TlY5Te4 (space group I4/m, #87) was studied in r2SCAN, where its minimum over directions of the r2SCAN phonon-limited resistivity ρ at 300 K equals 34.62 uOhm cm. Sr6HfO8 (space group Fm-3m, #225) was studied in r2SCAN, where its ε∞ (r2SCAN) equals 3.36. Cu8Al (space group I4/mmm, #139) was studied in linear response in r2SCAN, where its λe-ph equals 0.19. Within r2SCAN+rVV10, NaZn4As3 (space group R-3m, #166) is found to have a total magnetic moment per atom of 0.0 μ_B/atom. B2 HfRu (space group Pm-3m, #221) was studied in r2SCAN, where its shear modulus G equals 109 GPa and its Young's modulus equals 278 GPa. Within r2SCAN, a (110)-oriented cubic Laves phase HfMo2 surface is found to have a surface energy γ of 2.9 J m-2. Within r2SCAN, ZnInAsTe (space group Pmn21) is found to have a total magnetic moment per atom of 0.0 μ_B/atom. Within isotropic Eliashberg theory in r2SCAN, δ-dinickel silicide is found to have a r2SCAN-based isotropic Migdal–Eliashberg critical temperature corrected for spin-orbit interaction where applicable of 0.0 K. Within AMSET without the carriers' screening of phonons (r2SCAN's bands fitted to HSE06's, with spin-orbit coupling), Cu2ZnGeTe2S2 (space group C2) is found to have a POP share of the total electron scattering rate at 300 K (pure crystal) of 92 %, an n-type power factor anisotropy at 300 K (AMSET, best-axis peak over worst-axis value at the same doping) of 1.2, a peak n-type thermoelectric power factor S²σ at 300 K along the most favorable axis, from AMSET of 15.2 μW/(cm K²), an AMSET n-type conductivity at 300 K for n = 10¹⁹ cm⁻³ of 521 S/cm and an electron mobility at n = 10¹⁹ cm⁻³ and 300 K (AMSET) of 325 cm²/(V s). Within r2SCAN, zinc-blende GaN (space group F-43m) is found to have a maximum directional lattice thermal conductivity at 300 K from the Boltzmann transport equation with r2SCAN of 224.11 W/(m K). ferroelectric orthorhombic zirconium dioxide was studied in r2SCAN+rVV10, where its cell volume per atom equals 11 Å^3/atom. As measured, it has a volume of 11.28 Å³/atom (diffraction). Within r2SCAN, BiZn2VO6 (space group Pnma, #62) is found to have a static εr of 15. half-Heusler ScAuSn was studied in HSE06 with spin-orbit coupling, where its E_inv (HSE06, negative for inverted bands) equals 2.09 eV, its bandgap calculated using HSE06 with SOC equals 0.16 eV and its topological energy gap from the HSE06 hybrid functional equals 0.00 eV. Within the Boltzmann equation for a metal (r2SCAN, scaled by Ziman's formula, with PBEsol's spin-orbit correction), CaAu4Cd2 (space group I4/mmm, #139) is found to have an electrical resistivity due to phonon scattering at 77 K in the Ziman approximation, using r2SCAN with any correction for spin-orbit interaction of 3.41 uOhm cm. Within Boltzmann equation in r2SCAN, BaNb2O3(AsO4)2 (space group R-3c, #167) is found to have a fraction of the phonon thermal conductivity carried by interband tunneling at 300 K (r2SCAN BTE) of 46.42 %, a ratio of the largest to the smallest principal lattice thermal conductivity at 300 K calculated with r2SCAN of 1.29, a lowest directional κL at 300 K (r2SCAN) of 1.05 W/(m K), an average frequency-normalised phonon broadening at 300 K at the r2SCAN level of 5.4 % and a lattice thermal conductivity (κxx + κyy + κzz)/3 at 300 K (r2SCAN, BTE) of 1.26 W/(m K). Within r2SCAN+rVV10, Bi4P3S (space group Pm) is found to have a mass density of 7.89 g/cm3, an energy relative to the most stable decomposition products of 116 meV/atom, a crystal binding energy relative to isolated atoms of 2.96 eV/atom and a DOS(EF) of 0.34 per eV per atom.